With DFT-r2SCAN, we obtain for Au2 Cu1 Ni3 Sn2 (Pm, monoclinic) an a of 5.410 Å, a b-axis length of 4.434 Å, a c of 5.604 Å, a volumetric mass density of 12.10 g/cm^3, a mean nearest-neighbor separation of 2.606 Å and a lattice parameter β (conventional cell) of 117.2 deg.
Experiment gives Bi2 Te3 (R-3m) a volume of 33.87 Å³/atom (diffraction). Calculations on Bi2 Te3 (R-3c, rhombohedral) with DFT-PBEsol yield a mean atomic volume of 37 Å3/atom.
With DFT-PBEsol, we obtain for Fe3AlN4 (R3m) a calculated E$_g$ of 0.0 eV.
Calculations on fergusonite LaNbO$_4$ (+0.75% shear strain between [100] and [010]) with DFT-r2SCAN (remark: doubtful) yield a hole effective mass (harmonic mean over directions) of 1.850 m_0.
With DD-RSH-CAM, we obtain for C6H11AuCl2S3 (P212121) a calculated minimum direct band gap of 6.374 eV.
Calculations on C2 Cl4 N3 P1 (Cmcm, orthorhombic) (-1% uniaxial strain along [001]) with rVV10 (remark: doubtful) yield an electron effective mass m* of 3.37 m_0.
With HSEsol, we obtain for C$_4$H$_6$O$_2$ (Fdd2, orthorhombic) (at 4 GPa) a calculated E$_g$ of 6.1 eV.
Calculations on La4 Ni1 O8 (Cmmm, orthorhombic) (+1.5% shear strain between [010] and [001]) with DFT-r2SCAN yield a calculated minimum direct band gap of 1.242 eV.
With PET-OMat-S (machine-learned potential), we obtain for Cs2 F6 Fe1 Rb1 (I4/m, tetragonal) (remark: without LO-TO splitting) a top zone-centre optical mode of 449 1/cm.
With DFT (LDA), we obtain for Ag1 Br6 Mn1 Sn1 Tl1 (R3, rhombohedral) a formation energy per atom of -0.8 eV/atom.
With PBEsol+D3(BJ)-ATM, we obtain for Hf3 N1 Si2 (P-3m1, trigonal) a mean atomic volume of 16 Å3/atom.
Calculations on Pb1 Se4 Te2 Zn5 (P3m1, trigonal) with SG4 yield a mean atomic volume of 26 Å3/atom.